LaO (001) (#129)
functional: DFT (r2SCAN)
E_surf: 0.44 J m⁻²

La (P6/mmm)
functional: r²SCAN+rVV10
weighted surface energy of the Wulff shape: 0.93 J m⁻²
surface area fraction of the dominant form on the equilibrium crystal shape: 38 %
equilibrium morphology flatness: 1.03
elongation of the Wulff shape: 1
Wadell sphericity of the Wulff polyhedron: 0.97
formation energy of a 5 nm nanoparticle: 0.274 eV atom⁻¹

ZrSeS (#74)
functional: r²SCAN+rVV10
calculated VBM–CBM gap: 0.28 eV
experiment: ZrSeS (alloy, P-3m1): band gap 1.32 eV (optical absorption)

ferroelectric LiTaO3 (R3c)
functional: DFT (r2SCAN)
G-modulus: 93 GPa
Young's modulus: 226 GPa
experiment: shear modulus 92.02 GPa (trigonal, 298 K, Hill average of single-crystal elastic constants), Young's modulus 200 GPa (approximate value)

SrNbF6 (R-3m)
functional: DFT (r2SCAN)
remark: the magnetic order is undecided
maximum local moment m_max: 0.49 Bohr magnetons
μ_0M_s: 0.07 T
E(lowest non-FM order) − E(FM): 0.0 meV per magnetic atom

TiPt2Zn (Pmmn), (102) surface
functional: DFT (r2SCAN)
vacuum work function: 4.75 eV

BaMg3Ga2Ge2O10ClF (#4)
functional: a search for surface states (r²SCAN)
calculated band gap at the surface: 4.13 eV

In2Ti5O11 (#2)
functional: r²SCAN+U+rVV10
density ρ: 3.58 g/cm³